Simulation summary

Within DFT (PBEsol), SiGe3 in P-6m2 (+1% uniaxial strain along [1-100]) is found to have a cell volume per atom of 22.3 Å³ per atom.
HgCdTe2 in R3m was studied in PBE+D3+SOC, where its cell volume per atom equals 34.2 Å³ per atom.
HfZrTi2N4 in Pmmm (-0.8% biaxial strain in the (010) plane) was studied in SevenNet-l3i5 (machine-learned potential), where its cell volume per atom equals 10.8 Å³ per atom.
Within MACE-MPA-0 (machine-learned potential), KLiBi2O6 in R3 is found to have a cell volume per atom of 14.4 Å³ per atom.
Zr3Hf3SiC2N3 in Cm was studied in PET-OMat-S (machine-learned potential), where its cell volume per atom equals 13.4 Å³ per atom.
TlNa3F6 in Fm-3m was studied in SCAN, where its cell volume per atom equals 15.7 Å³ per atom.
Within DFT (PBE), ScAgTe2 in R3m is found to have a cell volume per atom of 29.9 Å³ per atom.
Ti3WSi3Ge in Pm (biaxial ε_∥ = -1.2%, (001) plane) was studied in DFT (PBE), where its cell volume per atom equals 15.0 Å³ per atom.
HgCd2S2Se in P3m1 was studied in Stillinger-Weber (force field), where its cell volume per atom equals 25.8 Å³ per atom.
Within DFT (r2SCAN), thortveitite-type Y2Si2O7 (biaxial ε_∥ = -3%, (100) plane) is found to have a cell volume per atom of 12.6 Å³ per atom. Experimentally, unstrained Y2Si2O7 (C2/m) has a volume of 12.92 Å³/atom (280 K, diffraction).
NdIr3B2 in P6/mmm (+2.4% uniaxial strain along [11-20]) was studied in DFT (PBEsol), where its cell volume per atom equals 13.4 Å³ per atom.
Ti6HfC7 in R-3m (P = 8 GPa) was studied in MACE-MPA-0 (machine-learned potential), where its cell volume per atom equals 10.2 Å³ per atom.
Gd2Au2GaP in P-6m2 (at 6 GPa) was studied in DFT (PBEsol), where its cell volume per atom equals 19.3 Å³ per atom.
Within DFT (PBEsol), Pb2MnVO6 in Pmm2 is found to have a cell volume per atom of 11.9 Å³ per atom.
MnCdSSe in Cm was studied in SevenNet-0 (machine-learned potential), where its cell volume per atom equals 26.0 Å³ per atom.
Within DFT (LDA), Bi2SbTe3 in P3m1 is found to have a cell volume per atom of 32.4 Å³ per atom.